Calculated properties

Pd2In (R3m) was studied in HSE06, where its volume equals 17.3 Å³ per atom.
Within r²SCAN+rVV10, BaGeNiSn2 (I4mm) is found to have a volume of 23.4 Å³ per atom.
F2HTl (R-3m) was studied in PET-MAD-S 1.6 (machine-learned potential), where its volume equals 19.4 Å³ per atom.
BaCoNPdSr (Imma) was studied in SG4, where its volume equals 20.8 Å³ per atom.
Within PET-MAD-S 1.6+D3(BJ) (machine-learned potential), As4Be2SiSn (I-4) is found to have a volume of 20.2 Å³ per atom.
Within GFN1-xTB (tight binding), Al2As3Ga (I-4m2) (-1% uniaxial strain along [001]) is found to have a volume of 22.4 Å³ per atom.
Within PET-OMat-S (machine-learned potential), Al3PtTi2 (P3m1) is found to have a volume of 16.4 Å³ per atom.
tellurium disulfide (R-3m) (-3% biaxial strain in the (0001) plane) was studied in LDA, where its volume equals 22.7 Å³ per atom.
BrLaO4Sb2 (P4/mmm) was studied in vdW-DF-cx, where its volume equals 17.2 Å³ per atom.
IrCuAl4 (C2/m) was studied in HSE06, where its volume equals 14.2 Å³ per atom.
manganese fluorotitanate (R-3) was studied in HSE06, where its volume equals 15.5 Å³ per atom.
Within BLYP, CuIrMg4 (P4/mmm) is found to have a volume of 21.2 Å³ per atom.
Be2P3SbSn2 (C2) was studied in PET-OMat-S (machine-learned potential), where its volume equals 22.0 Å³ per atom.
Ga2NP (Cm) was studied in LDA, where its volume equals 15.4 Å³ per atom.
Within r2SCAN, ScAl4Sb4P (I-4) is found to have a volume of 28.5 Å³ per atom.
Within r2SCAN, Sr2AlO4 (I4/mmm) is found to have a volume of 12.8 Å³ per atom.
Within optB88-vdW, cubic aluminium arsenide is found to have a volume of 23.4 Å³ per atom. When it is measured, the volume is 22.67 Å³/atom (diffraction).
Within PET-OMAD-S (machine-learned potential), InGaTe2 (Pmn21) is found to have a volume of 27.4 Å³ per atom.
Within PET-OMat-S (machine-learned potential), Co2Fe8GeSn (I4/mmm) is found to have a volume of 12.3 Å³ per atom.
Within LDA, Tl2HSBr (P4mm) is found to have a volume of 23.2 Å³ per atom.
monocalcium gallate (Fd-3m) was studied in BEEF-vdW, where its volume equals 12.3 Å³ per atom. Experiment gives CaGa2O4 (P21/c) a volume of 13.29 Å³/atom (diffraction).
ScRu3C (Pm-3m) was studied in LAK, where its volume equals 13.9 Å³ per atom.
Within AM05, I4In2Sr (C2/m) (at 4 GPa) is found to have a volume of 33.1 Å³ per atom.
caesium iodate (R3m) was studied in LDA, where its volume equals 17.9 Å³ per atom. When it is measured, the volume is 20.37 Å³/atom (296 K, diffraction).